DFT results

strained cells' stresses (r²SCAN) run on SrP3 in C2/m finished: longitudinal elastic modulus (AMSET input) = 91 GPa
strained cells' levels (r²SCAN, without spin-orbit coupling) run on LaGaTe2 in P2_1/m finished: valence-band deformation potential = 1.5 eV
r²SCAN+U run on Cr3(P2O7)2 in P-1 (remark: the magnetic order is undecided) finished: largest atomic magnetic moment = 3.05 μ_B, net magnetization = 0.10 T, energetic preference for ferromagnetism over the lowest-lying alternative ordering = -2 meV per magnetic atom
Meep, on r²SCAN with the gap of HSE06 run on ZnGa4As4S in R3m finished: WGP extinction ratio at 365 nm = 26.5 dB, transmittance of the wire-grid polariser at a wavelength of 365 nm = 66 %
G0W0@r²SCAN, with spin-orbit coupling where it matters, at 300 K run on aluminium arsenite in Pnma, start: r²SCAN, carriers: holes finished: hole DOS effective mass (G0W0) = 5.90 m₀
DFT (r2SCAN) run on AgScW2O8 in C2/m finished: computed Kane energy at the minimum direct band gap = 0.02 eV
AMSET, without screening, in r²SCAN with spin-orbit coupling run on Cu2AlBSe4 in I-4, temperature: 900, carriers: electrons, doping: 19 finished: thermoelectric power from AMSET for 10¹⁹ electrons/cm³ at 900 K = -420 uV/K
DFT (r2SCAN) run on KLiTiF6 in P312 finished: heat of formation = -3.51 eV/atom
DFT (r2SCAN) run on A15 Mo3Ge in Pm-3n finished: ρ = 9.96 g/cm³, energy above the convex hull of competing phases = -85 meV per atom, E_coh = 5.35 eV/atom, DOS at the Fermi level = 0.46 per eV per atom [experiment: density = 9.7 g/cm³ (cubic)]
r²SCAN+rVV10 run on CdSn2Sb2 in R-3m, (01-15)-oriented surface finished: surface energy σ = 0.52 J m-2
r²SCAN+U run on cubic LaCuO3 finished: volume per atom = 11.4 Å^3/atom [experiment: LaCuO3 (P4/mmm): volume = 11.59 Å³/atom (diffraction)]
HSE06, of the electrons alone, at long wavelengths run on ordered Ta0.5Nb0.5O2 in C2/m finished: n_max − n_min = 0.353, optical index n = 2.524
Meep, on r²SCAN+U with the gap of HSE06 run on Mn4Ta2O9 in P-3c1 finished: WGP extinction ratio at 193 nm = 20.9 dB, transmittance of the wire-grid polariser at a wavelength of 193 nm = 33 %
hybrid DFT (HSE06) run on BeZnGe2Sb4 in I-42m finished: volume per atom = 26.8 Å^3/atom
DFT (r2SCAN) run on Ta4CN in C2/m, (2 0 -1)-oriented surface finished: surface energy σ = 2.33 J m-2
perturbation theory (r²SCAN) run on Ga4GeAs2Se in I-42m finished: AMSET input high-frequency relative permittivity = 11.8
r²SCAN+U+rVV10 run on Mg2VWO6 in P1 finished: magnetic moment = 0.30 Bohr magnetons per atom
HSE06, of the electrons alone, at long wavelengths run on ZrGe7O16 in Immm finished: n_max − n_min = 0.098, optical index n = 1.993
r²SCAN+rVV10 run on Sr2GaGeP in Cmc21 finished: volume per atom = 27.1 Å^3/atom
phonons at Γ and the response to a field (r²SCAN+rVV10) run on GaAl4Sb5 in Imm2 finished: AMSET input static dielectric constant ε0 = 12.2, effective polar phonon frequency in energy units = 36 meV
DFT (r2SCAN) run on Sr2HoMoO6 in P2_1/c finished: heat of formation = -3.08 eV/atom
r²SCAN+rVV10 run on Ca5In2Sb6 in Pbam finished: heat of formation = -0.94 eV/atom
isotropic Eliashberg theory in r²SCAN run on Ti3SiN2 in P63/mmc finished: r2SCAN-based isotropic Migdal–Eliashberg critical temperature corrected for spin-orbit interaction where applicable = 3.0 K
r²SCAN+U run on PdV2O6 in P-1 finished: rigidity modulus = 20 GPa, E-modulus = 51 GPa